Cu$_{2}$ScInO$_{2}$Te$_{2}$ in P4mm | MS0 | electronic DOS in a window of about ±0.2 eV centered on the Fermi energy: 0.228 states/eV per atom
ZnCdMg$_{2}$O$_{4}$ in P$\bar{4}$m2 | PET-OMat-S (machine-learned potential) | stiffness matrix element C44: 54.00 GPa | Poisson's ratio (Voigt–Reuss–Hill average): 0.347 | polycrystalline longitudinal sound velocity: 5.967 km/s | transverse sound velocity v$_{t}$ of the polycrystalline aggregate: 2.886 km/s | θ$_{D}$^el: 407.1 K
InAgAu$_{2}$ in I4/mmm | PET-OMat-S (machine-learned potential) | formation energy: -0.14 eV/atom
La$_{2}$BaSe$_{4}$ in Fd$\bar{3}$m | DFT-LDA | calculated bandgap energy: 2.08 eV
Al$_{2}$Nb$_{2}$Ti in P4/mbm | mBEEF | electronic DOS in a window of about ±0.2 eV centered on the Fermi energy: 0.764 states/eV per atom
ZnCd3Se2Te2 in Amm2 | DFT (PBEsol) | transverse sound velocity v$_{t}$ of the polycrystalline aggregate: 1.692 km/s | θ$_{D}$^el: 183.3 K
Ag$_{2}$LiCsBr$_{4}$ in I222 | BLYP | formation energy: -1.30 eV/atom
Ga2CS in I-42d | HSEsol | calculated bandgap energy: 2.43 eV
Ag, -0.75% biaxial strain in the (110) plane | r2SCAN meta-GGA | electronic DOS in a window of about ±0.2 eV centered on the Fermi energy: 0.256 states/eV per atom | Fermi-surface average of v$_{F}$: 14.77 10⁵ m/s | direction-averaged ω$_{p}$: 9.364 eV | directionally averaged resistivity–mean free path product: 8.486 10⁻¹⁶ Ω m² | strain energy: 0.867 meV atom⁻¹ | mean biaxial stress (tension positive): -1.197 GPa [experiment: unstrained Ag (Fm-3m): plasma energy = 8.9 eV (Drude fit to optical data)]
Al$_{3}$InN$_{2}$As$_{2}$ in P3m1, at 5 GPa | r2SCAN meta-GGA | volume per atom: 16.8 Å³ per atom
SiGe in Pmna | r2SCAN meta-GGA | calculated bandgap energy: 0.66 eV [experiment: Si0.5Ge0.5 (alloy, amorphous): optical gap = 1.43 eV (film, hydrogenated a-Si,Ge:H, about 50 at.% Ge, magnetron sputtered, Tauc plot)]
hexagonal Al$_{2}$SrO$_{4}$ in P6$_{3}$22 | DFT (PBEsol) | minimum optical phonon frequency ω$_{min}$ at the Γ point (imaginary modes negative): -112.5 cm-1 | average high-frequency dielectric constant: 2.956 | mean long-wavelength refractive index: 1.719 | birefringence n$_{∥}$ − n$_{⊥}$ relative to the optic axis: 0.002 [experiment: Al2SrO4 (P21): refractive index = 1.663 (at 589 nm, greatest principal value)]
Au, -3% biaxial strain in the (111) plane | HSE06 hybrid DFT (remark: doubtful) | strain energy: 20.13 meV atom⁻¹
GaInBP$_{3}$ in P6$_{3}$mc, -3% biaxial strain in the (0001) plane | sX-LDA (remark: doubtful: the gap is so narrow that the bands may be crossed or inverted) | calculated bandgap energy: 0.07 eV
PbZrP2O8 in P-3m1 | r2SCAN meta-GGA | formation energy: -2.63 eV/atom
Zn$_{2}$Y$_{2}$AsSbO$_{2}$ in P4mm, on the lattice of La2Zn2AsSbO2 | DFT-LDA | calculated bandgap energy: 0.36 eV
CoTe in P63/mmc, on the lattice of CrTe | optB86b-vdW | net spin moment: 0.57 μ_B/atom
Cu$_{3}$Rh$_{2}$ in R$\bar{3}$m | PET-MAD-S 1.6 (machine-learned potential) (remark: without LO-TO splitting) | highest phonon wavenumber at q = 0 (without LO–TO splitting): 238 cm-1
Ga3VO7 in R3m | r2SCAN meta-GGA | hole eff. mass (directional harmonic avg.): 2.025 m₀
Sc2CuGa3 in P3m1, on the lattice of Sc2AuGa3 | r2SCAN meta-GGA | c-axis resistivity–mean free path product: 92.18 10⁻¹⁶ Ω m²
Cr3Si in Pm-3n, -2% biaxial strain in the (111) plane | HSE06 hybrid DFT (remark: without LO-TO splitting) | highest phonon wavenumber at q = 0 (without LO–TO splitting): 463 cm-1
Bi$_{2}$AlBaLi in I$\bar{4}$m2 | r2SCAN+D3(BJ) (remark: doubtful: the gap is so narrow that the bands may be inverted) | effective mass of electrons: 0.04 m₀
HgLi$_{2}$I$_{4}$ in I$\bar{4}$2m, at 0.5 GPa | DFT (PBEsol) (remark: doubtful: two programs disagree under PBEsol) | birefringence n$_{∥}$ − n$_{⊥}$ relative to the optic axis: -0.036
Zr$_{2}$HfS$_{6}$ in P$\bar{3}$1m | DD-r2SCANH+SOC | calculated bandgap energy: 1.89 eV